First-principles data

DFT (PBE) run on calcite-type FeBO3 in R-3c finished: largest single-site spin moment (m_max) = 4.092 μB; vs experiment: ordered moment 4.7 μB (for Fe, at 77 K)
DFT (PBE) run on cubic VMo3Co4Si4 in P-43m finished: largest single-site spin moment (m_max) = 0.546 μB, enthalpy of mixing ΔH_mix from the F-43m end members VCoSi and MoCoSi = -1.689 meV/atom
DFT (PBEsol) run on V3Al in Pm-3n finished: largest single-site spin moment (m_max) = 0.151 μB
DFT (PBE) run on Mg4SnSiO8 in P2/m, neutral Mg vacancy (5-fold site), 28-atom cell finished: largest single-site spin moment (m_max) = 0.410 μB
DFT (r2SCAN) run on rhombohedral NaCrSe2 in R-3m finished: largest single-site spin moment (m_max) = 3.174 μB; vs experiment: ordered moment 2.3 μB (for Cr, neutron diffraction)
DFT (PBE) run on MgFeClBr3, sheet finished: largest single-site spin moment (m_max) = 3.466 μB
DFT (PBE) run on matlockite-type BaFCl in P4/nmm, Te substituting for Cl, 1 in 8 (remark: doubtful) finished: largest single-site spin moment (m_max) = 0.610 μB
DFT (PBE) run on cubic MnS2 in Pa-3, (001) surface, 5.5 Å thick finished: largest single-site spin moment (m_max) = 2.903 μB
r2SCAN+rVV10 run on NiSb2O4 in P42/mbc (remark: not the ground state) finished: largest single-site spin moment (m_max) = 1.642 μB
DFT (PBE) run on tetragonal Ba2TiMnO6 in P4/mmm (remark: not the ground state) finished: largest single-site spin moment (m_max) = 2.747 μB
DFT (PBEsol) run on CsGaS2-mC16, neutral missing Ga atom, 32-atom simulation cell finished: largest single-site spin moment (m_max) = 0.186 μB
r2SCAN+rVV10 run on rhombohedral TiFeI6 in R3, ultrathin sheet, N = 2 layers finished: largest single-site spin moment (m_max) = 3.576 μB
DFT (PBEsol) run on monoclinic Ge3Si3N8 in C2, neutral missing N atom (site 3 of 4), 28-atom simulation cell finished: largest single-site spin moment (m_max) = 0.192 μB
HSE06+D3(BJ) run on zincblende InAs in F-43m, neutral F interstitial defect, 32-atom simulation cell finished: largest single-site spin moment (m_max) = 0.111 μB
DFT (PBE) run on Zr2GeSiO8 in Cmm2, neutral Zr vacancy (site 2 of 2), 24-atom cell finished: largest single-site spin moment (m_max) = 0.469 μB
hybrid DFT (HSE06) run on trigonal CdCu3O4 in P3m1 finished: largest single-site spin moment (m_max) = 0.787 μB
SCAN run on rhombohedral CsCrS2 in R-3m, (11-20) surface, 7.3 Å thick finished: largest single-site spin moment (m_max) = 3.098 μB
DFT (PBE) run on hexagonal CoFe in P-6m2 (remark: doubtful) finished: largest single-site spin moment (m_max) = 0.110 μB; vs experiment: CoFe (Pm-3m): ordered moment 2.9 μB (for Fe)
hybrid DFT (HSE06) run on monoclinic VSnS4 in C2/m finished: largest single-site spin moment (m_max) = 1.139 μB
DFT (PBE) run on MnBi2Se2Te2 in R-3m finished: largest single-site spin moment (m_max) = 4.228 μB
DFT (LDA) run on pyrite-type CdS2, Br replacing S, substitution level 1/16 finished: largest single-site spin moment (m_max) = 0.634 μB
rev-vdW-DF2 run on rhombohedral MnBi2S2Te2 in R3m, ultrathin sheet, N = 2 layers finished: largest single-site spin moment (m_max) = 4.194 μB
DFT (PBEsol) run on cubic VNiSi in F-43m finished: largest single-site spin moment (m_max) = 0.740 μB
DFT (PBE) run on tetragonal CoSbO4 in I-4m2 (remark: doubtful) finished: largest single-site spin moment (m_max) = 0.941 μB
DFT (PBEsol) run on L12 Fe3Ge, (111) surface, 6.2 Å thick finished: largest single-site spin moment (m_max) = 2.236 μB
rVV10 run on CrSBr in Pmmn finished: largest single-site spin moment (m_max) = 2.693 μB; vs experiment: ordered moment 3.09 μB (orthorhombic FeOCl-type, for Cr, 1.8 K, neutron powder diffraction)
LDA+U run on rhombohedral GeCrTe3 in R-3, ultrathin sheet, N = 2 layers finished: largest single-site spin moment (m_max) = 3.449 μB
revPBE run on wolframite NiWO4, (001) surface, 7.4 Å thick finished: largest single-site spin moment (m_max) = 1.587 μB
DFT (r2SCAN) run on CrCl3, ultrathin sheet finished: largest single-site spin moment (m_max) = 2.893 μB
HSEsol run on MnPSe3, ultrathin sheet (remark: not the ground state) finished: largest single-site spin moment (m_max) = 4.482 μB
HSEsol run on 6H-perovskite LiBa3Ru2O9 (remark: not the ground state) finished: largest single-site spin moment (m_max) = 1.263 μB
DFT (PBE) run on triclinic Li16SBr11Cl4 in P1 finished: largest single-site spin moment (m_max) = 0.397 μB